SnTiAgS₄ [Imma], -1% uniaxial strain along [001] / r²SCAN / maximum first-shell Ag–neighbour separation r_max 2.521 Å / average lateral strain 0.411 %
CdI2-type ZrSe₂ / r²SCAN+D3(BJ) / C33 38.86 GPa / C44 11.29 GPa / polycrystalline Poisson's ratio ν (Hill average) 0.218
CrCoCu₂O₄ [P-3m1], spins parallel / PBEsol / magnetic moment 0.4 μB per atom
thiogallate-type Al₂CdSe₄ / LDA / V/N 25 A^3/atom [experiment: volume = 25.20 Å³/atom (diffraction)]